DFT results

[DFT (LDA)] Re4Se3Te5 (#6): D(E) averaged from about 0.4 eV below to about 0.4 eV above EF = 0.525 states/eV per atom
[GW (G0W0@PBE)] matlockite (PbFCl) (P4/nmm): calculated energy gap = 4.8 eV; vs experimental value: optical gap = 4.59 eV (single crystal, transmission edge)
[DFT-PBEsol] Mg2GeSiN4 (#82), at a pressure of 10 GPa: mean atomic volume = 11 Å3/atom
[DFT (LDA)] AuBe (#166): bulk elastic modulus = 174 GPa
[RPBE+D3] Ga2TeSe (#160): calculated lowest direct bandgap = 0.409 eV; vs experimental value: GaTe0.5Se0.5 (alloy, monoclinic, C2/m): band gap = 1.8 eV (nanostructure, photoluminescence)
[PBE+D3(BJ)] BiSbI6 (#146): a-axis lattice constant = 7.458 Å, length of lattice vector c = 20.56 Å, volumetric mass density = 5.495 g/cc, mean nearest-neighbour distance = 3.041 Å
[DFT-r2SCAN] WMoTe4, atomically thin sheet, strained +2.4% along both in-plane axes: lowest Γ-point phonon frequency excluding acoustic modes (imaginary reported as negative) = 70.93 cm-1
[DFT-r2SCAN] Mn6WO12 (R-3): largest on-site spin moment = 3.850 μB
[DFT-r2SCAN] Ge5Sn (#119): volumetric mass density = 5.380 g/cc, mean nearest-neighbour distance = 2.505 Å, a-axis lattice constant = 4.120 Å, length of lattice vector c = 17.53 Å, mean Sn-site bond distance (CN = 4) = 2.609 Å
[vdW-DF2] Mg2SSe (P-4m2), -1% uniaxial strain along [110]: mean atomic volume = 26 Å3/atom
[PET-OMat-S (machine-learned potential)] Cd2STe (#156) (remark: without LO-TO splitting): top zone-centre optical mode = 240 cm-1
[PET-OMAD-S (machine-learned potential)] InGaAl2Sb4 (#25): E_f = -0.1 eV per atom
[DFT-PBE] W2S3Se, atomically thin sheet, strained -1% along both in-plane axes (remark: doubtful): ionization energy = 5.7 eV
[DFT-PBEsol] TaNbAsP (#25), -0.8% axial strain in the [010] direction: mean atomic volume = 16 Å3/atom
[DFT-r2SCAN] RbAgO (#139), I4/mmm before relaxation: mean atomic volume = 24 Å3/atom; vs experimental value: volume = 23.74 Å³/atom (diffraction)
[PBE+U] SrGe2V2O8 (#165): a-axis lattice constant = 5.530 Å, length of lattice vector c = 16.12 Å
[GW (G0W0@LDA)] HfSnS4 (P3m1), -1% biaxial strain in the (0001) plane: calculated energy gap = 2.1 eV
[DFT-PBEsol] Sc2Sb2S3Te3, atomically thin sheet: EA = 4.3 eV
[DFT-PBEsol] H2CdGeO4 (#6), -1% biaxial strain parallel to (001): direction-averaged hole mass mh (harmonic mean) = 1.490 m_0
[DFT-PBEsol] NiCu (#129): D(E) averaged from about 0.2 eV below to about 0.2 eV above EF = 1.085 states/eV per atom, average band velocity magnitude at EF = 2.639 10⁵ m/s, spin polarization near the Fermi level = -52.79 %, largest on-site spin moment = 0.340 μB, Drude ħω_p (rms average over x, y and z) = 5.429 eV, intraband plasma energy for polarisation parallel to the basal plane = 5.627 eV
[DFT-PBE] LiRuCd2 (Fm-3m): Poisson's ratio νH in the Hill approximation = 0.337
[DFT-r2SCAN] FeB4 (Pnnm), at 10 GPa: D(E) averaged from about 0.2 eV below to about 0.2 eV above EF = 0.296 states/eV per atom
[DFT (LDA)] Pb2SeS (#115) (remark: doubtful): direction-averaged hole mass mh (harmonic mean) = 0.575 m_0
[DFT-r2SCAN] Al4AsPTe3 (P-6m2): D(E) averaged from about 0.2 eV below to about 0.2 eV above EF = 0.207 states/eV per atom
[PBE+D3(BJ)] MoSSe (#187), -1.5% uniaxial deformation along [11-20], cell otherwise fixed: direction-averaged hole mass mh (harmonic mean) = 0.823 m_0, ΔE vs. the undeformed cell = 3.045 meV/atom, uniaxial stress (tension positive) = -3.326 GPa
[DFT-PBEsol] KScHf2O6 (#38): E_f = -3.1 eV per atom
[DFT (LDA)] Mg2CdZnO4 (#123) (remark: doubtful: the gap is so narrow that the bands may be crossed or inverted): calculated lowest direct bandgap = 2.242 eV
[revTPSS] Ge3Si5C5Sn3 (#156), +1% axial strain in the [1-100] direction: D(E) averaged from about 0.4 eV below to about 0.4 eV above EF = 0.161 states/eV per atom
[CHGNet 0.3.0 (machine-learned potential)] CaPd5 (#191): bulk elastic modulus = 104 GPa
[DFT-PBEsol] YHfC4 (#47): mean atomic volume = 10 Å3/atom
[DFT-PBEsol] Na2MgSe2 (#72): volumetric mass density = 3.019 g/cc, mean nearest-neighbour distance = 2.686 Å, a-axis lattice constant = 7.022 Å, lattice parameter b = 11.33 Å, length of lattice vector c = 6.310 Å, mean Mg-site bond distance (CN = 4) = 2.568 Å
[PW91] Ga4As3Bi (#25), at a pressure of 6 GPa: D(E) averaged from about 0.2 eV below to about 0.2 eV above EF = 0.007 states/eV per atom